Simulation summary

PET-OMAD-S (machine-learned potential) run on MgPbS2 (C2/m, no. 12) finished: K_0 = 61 GPa
DFT-PBEsol run on Sr2AgGa (Amm2, no. 38) finished: Poisson's ratio from the Hill-averaged bulk and shear moduli = 0.321, polycrystalline P-wave velocity = 3.127 km/s, shear sound speed (polycrystalline) = 1.604 km/s, Debye temperature (elastic) = 171.7 K
DFT-PBEsol run on normal spinel Mg2SnO4 (remark: without LO-TO splitting) finished: highest Γ-point phonon frequency = 700 cm^-1
DFT-r2SCAN run on K2AgCuTe2 (P-6m2, no. 187) finished: lowest optical phonon frequency at Γ (imaginary shown as negative) = 33.65 cm^-1, mean κ_lat (T = 300 K) = 0.882 W/(m·K), lattice thermal conductivity perpendicular to the c axis at 300 K = 1.163 W/(m·K), c-axis lattice thermal conductivity at 300 K = 0.320 W/(m·K), average lattice thermal conductivity of the isotopically pure crystal at 300 K = 0.886 W/(m·K)
DFT-PBEsol run on FrAlO2 (Fd-3m, no. 227) finished: ε(0) = 13.3
AM05 run on CoNi2Cu3Zn3Al3 (Cmm2) finished: density of states within about 0.4 eV of the Fermi energy = 0.439 states/eV per atom
r2SCAN+D3(BJ) run on TiS2 (P63mc), +0.8% biaxial strain in the (0001) plane finished: total energy per atom referenced to zero strain = 1.350 meV/atom, average in-plane normal stress (+ tensile, − compressive) = 1.408 GPa
DFT-r2SCAN run on Cu2ZnSnS4 (P-42m, no. 111) finished: lowest optical phonon frequency at Γ (imaginary shown as negative) = 69.43 cm^-1
DFT-r2SCAN run on ZrTi5W2Zn4 (I4/mmm, no. 139) finished: calculated density = 8.227 g/cm^3, average distance from each atom to its closest neighbor = 2.733 Å, lattice constant a = 4.527 Å, c lattice constant = 18.91 Å, average distance from the Zr site to its 8 nearest neighbors = 2.828 Å
SevenNet-0 (machine-learned potential) run on WGe2 (I4/mmm, no. 139) (remark: without LO-TO splitting) finished: highest Γ-point phonon frequency = 196 cm^-1
DFT (LDA) run on Ni3Sn4 (C2/m, no. 12) (remark: without LO-TO splitting) finished: highest Γ-point phonon frequency = 248 cm^-1
DFT-HSE06 run on ZrCo3Al2 (P4/mmm, no. 123) finished: volume per atom = 12.6 Å³/atom
PET-OMat-S (machine-learned potential) run on OsSbS (P21/c, no. 14) finished: volume per atom = 19.0 Å³/atom
MS2 run on TaCo2Al (P4/mmm) (remark: doubtful: it includes the strain energy of another functional's geometry) finished: formation energy per atom = -0.41 eV per atom
DD-RSH-CAM run on La2Hf2O7 (Fd-3m), on the lattice of Lu2Hf2O7 finished: calculated band gap E_g = 7.23 eV; vs measured: La2Hf2O7 (pyrochlore, Fd-3m): optical gap 5.55 eV (film, indirect, annealed at 950 C, transmittance Tauc plot)
DFT-r2SCAN run on CaHfGeO5 (C2/c), +2% biaxial strain in the (001) plane finished: lowest optical phonon frequency at Γ (imaginary shown as negative) = 41.70 cm^-1, mean high-frequency relative permittivity = 3.513, isotropically averaged refractive index n(λ → ∞) = 1.874
DFT-PBEsol run on wurtzite CdS (remark: without LO-TO splitting) finished: highest Γ-point phonon frequency = 296 cm^-1; vs measured: CdS (F-43m): highest zone-centre phonon 246 cm⁻¹ (film, 4.1 nm, 100 K, in situ resonant Raman)
DFT (LDA) run on Al3AsTe2 (C2/m, no. 12) finished: density of states within about 0.4 eV of the Fermi energy = 0.265 states/eV per atom
DFT-HSE06 run on AgHg2InTe3Se (Cm, no. 8) finished: enthalpy of mixing ΔH_mix from the I-42m end members AgHg2InSe4 and AgHg2InTe4 = 6.012 meV/atom
WC run on TaZrC2 (P-6, no. 174) finished: volume per atom = 13.2 Å³/atom
DFT-r2SCAN run on Hf2Ru3Ni (R-3m) finished: ρλ along the c-axis = 12.33 10⁻¹⁶ Ω m²
DFT-r2SCAN run on Ba2CaNbO6 (C2/m, no. 12) finished: shortest Nb nearest-neighbour distance = 1.987 Å, d_max from Nb to its first coordination shell = 1.988 Å
DFT-HSE06 run on In3AlN3Sb (P3m1) finished: lowest optical phonon frequency at Γ (imaginary shown as negative) = 44.24 cm^-1
DFT-HSE06 run on BaPb3Se4 (Cmmm) finished: formation energy per atom = -1.01 eV per atom